Computed values

r²SCAN run on YAgSSe (P21, #4) finished: calculated energy gap = 1.4 eV
r²SCAN run on LuHOSe(100) surface (P21/m, #11), thickness t = 10.1 Å finished: calculated energy gap = 2.7 eV
GGA-PBEsol run on ScNiP (Pnma, #62) finished: calculated energy gap = 0.0 eV
optPBE-vdW run on Au5Ga2Sn2 (P-1, #2) finished: calculated energy gap = 0.0 eV
r²SCAN run on TiVN (Cmmm, #65) finished: calculated energy gap = 0.0 eV
HSE06 run on BaSr2FeO5 (Immm, #71) finished: calculated energy gap = 0.0 eV
HSE06 run on CoCuAl (I4mm, #107) finished: calculated energy gap = 0.0 eV
HSEsol run on SrTiSb2 (R-3m) finished: calculated energy gap = 0.0 eV
GGA-PBEsol run on TaPtNiCu(100) surface (I-4m2, #119), thickness t = 3.8 Å finished: calculated energy gap = 0.0 eV
GGA-PBEsol run on MgLaNS (Pmc21, #26) (remark: doubtful: the gap is so narrow that the bands may be crossed or inverted) finished: calculated energy gap = 0.1 eV
HSE06 run on RhNbO4(010) surface (P2/c, #13), thickness t = 17.1 Å finished: calculated energy gap = 2.2 eV
SOGGA run on Hf3Ti2In (Cmmm), (010) surface, 19.8 Å film finished: calculated energy gap = 0.0 eV
HSE06 run on monoclinic Y2O3 (C2/m, #12) finished: calculated energy gap = 5.6 eV [lab value: Y2O3 (bixbyite, Ia-3): band gap 5.5 eV]
HSEsol+SOC run on ZrGe2O6, (10-11) film, about 12 Å thick (on the ordered crystal's own axes), with Se for the outermost O finished: calculated energy gap = 3.4 eV
HISS run on NbCoPb (F-43m) finished: calculated energy gap = 1.3 eV
AM05 run on Ta3Ru3GeSi2 (P-62m) finished: calculated energy gap = 0.0 eV
HSE06 run on Fr2NaLi3P2 (Pm, #6) finished: calculated energy gap = 0.9 eV
HSE06 run on CaCo2Si2 (I4/mmm) finished: calculated energy gap = 0.0 eV
HISS run on BaGa3Al, thin (100)-oriented layer, thickness ≈ 11 Å finished: calculated energy gap = 0.0 eV
OFR2 run on In2MnMoO6 (R3, #146) finished: calculated energy gap = 0.0 eV
HSE06 run on PdNiZnIn(110) surface (F-43m, #216), thickness t = 8.7 Å finished: calculated energy gap = 0.0 eV
HSE03 run on CoPt2O6, thin (10-10)-oriented layer, approximately 13 Å thick, indexed in the ordered unit cell, with S on the outermost O sites finished: calculated energy gap = 0.0 eV
HSE03 run on Sn2S3Te (C2/m), sheet, 2 layers finished: calculated energy gap = 1.1 eV
HSE06 run on BeTlBr3 (C2/m), (001) surface, 21.7 Å film finished: calculated energy gap = 4.6 eV